Computed values

HSE06@PBE run on 2H-Si0.5Ge0.5, (11-20) slab, 5.9 Å film, hydrogen-capped finished: ionisation energy = 5.45 eV
r2SCAN run on LaPtIn (P-62m), (10-10) surface, 19.8 Å film finished: mean nearest-neighbour distance = 2.917 Å, slab thickness between the outermost nuclei = 18.44 Å, min. internuclear distance = 2.784 Å
PBEsol run on CaMnFeP2 (I-4m2), (100) surface, 7.6 Å film (remark: doubtful) finished: mean nearest-neighbour distance = 2.323 Å, slab thickness between the outermost nuclei = 6.035 Å, min. internuclear distance = 2.135 Å
PBE run on PtNiSi2 (Pmc21) finished: DOS near E_F (about ±0.2 eV) = 0.231 states/eV per atom
PBE run on ordered YSc0.5Al0.5N2 (R-3m, no. 166) finished: electron effective mass = 0.27 mₑ
rSCAN run on HfZr2AlC4 (Pmmm, no. 47) finished: DOS near E_F (about ±0.4 eV) = 0.358 states/eV per atom
PBEsol0 run on Ga8Te2Se3S3 (P3m1), Ge substituting for Ga (site 2 of 8), 1 in 24 (remark: doubtful) finished: total spin moment m_s of the cell = 1 Bohr magnetons
WC run on half-Heusler LiMgBi (F-43m, no. 216), neutral Bi vacancy defect, 24-atom cell finished: theoretical energy of the lowest unoccupied state relative to the highest occupied state = 0.000 eV
HSE06@PBE run on β-GaAlO3 finished: theoretical E_gap = 4.76 eV; vs observed: GaAlO3 (alloy, R-3c): band gap = 6.45 eV (film, XPS energy-loss onset)
PBEsol run on CoPt, (001) film, about 9 Å thick ({311} on the underlying cubic axes), with Pd for the outermost Pt finished: theoretical E_gap = 0.00 eV
r2SCAN run on SrAuSi3 (I4mm, no. 107) finished: a = 4.409 Å, c-axis lattice parameter = 9.980 Å, mass per unit volume = 6.316 g cm⁻³, mean nearest-neighbour distance = 2.673 Å, min. internuclear distance = 2.520 Å; vs observed: a = 4.409, c = 9.947 Å
PBE+D3(BJ) run on 1T-SnS2, P on the S site, under -1.6% of biaxial strain in the (0001) plane, 5.56% P finished: theoretical energy of the lowest unoccupied state relative to the highest occupied state = 0.000 eV
r2SCAN run on ordered ZnSn0.5Si0.25Ge0.25N2 (P1, no. 1) finished: theoretical E_gap = 1.66 eV
r2SCAN+rVV10 run on Hf3Ti2N5 (Immm), C substituting for N (site 3 of 3), 20% C finished: DOS near E_F (about ±0.4 eV) = 0.330 states/eV per atom
LDA run on MgBeO2 (P3m1, no. 156), (11-20) slab, 10.5 Å film (remark: doubtful: it includes the strain energy of another functional's geometry) finished: surface energy γ = 1.07 J/m²
r2SCAN+D3(BJ) run on tetragonal SnP, (100) slab, 11.5 Å film (remark: doubtful: it includes the strain energy of another functional's geometry) finished: surface energy γ = 0.79 J/m²
r2SCAN run on Ta2W2Ge3Si5 (Pm), Al substituting for Si (site 4 of 5), 20% Al finished: DOS near E_F (about ±0.4 eV) = 0.275 states/eV per atom
PBEsol run on Zr4C3N (Pm-3m, no. 221) finished: mass per unit volume = 6.894 g cm⁻³, mean nearest-neighbour distance = 2.320 Å, a = 4.641 Å, average distance between N and its 6 nearest neighbours = 2.320 Å, average distance between C and its 6 nearest neighbours = 2.320 Å
PBE run on ordered W0.75Mo0.25Si2 (Cmmm, no. 65) finished: atomic volume = 13.7 Å³ per atom
PBE run on Li3PS2Se2 (Fmm2, no. 42), neutral S antisite on the Se site, 32-atom cell finished: theoretical maximum gap around the Fermi energy = 2.301 eV, theoretical energy of the lowest unoccupied state relative to the highest occupied state = 2.301 eV
HSE06@PBE run on ordered GeS0.25Se0.375Te0.375 (Pm, no. 6) finished: theoretical maximum gap around the Fermi energy = 0.909 eV, theoretical energy of the lowest unoccupied state relative to the highest occupied state = 0.909 eV
rev-vdW-DF2 run on Hf3SSe2Te3 (P3m1, no. 156), neutral Se antisite on the S site, 36-atom cell finished: DOS near E_F (about ±0.4 eV) = 0.231 states/eV per atom
PBE run on BaNbMnAs2 (I-4m2, no. 119) finished: theoretical E_gap = 0.00 eV
r2SCAN run on ordered Sc0.5Al0.5N (P4/mmm, no. 123), neutral Al vacancy defect, 32-atom cell finished: average displacement of first-nearest-neighbor atoms away from the defect site = 0.224 Å, maximum host-atom displacement Δr_max = 0.248 Å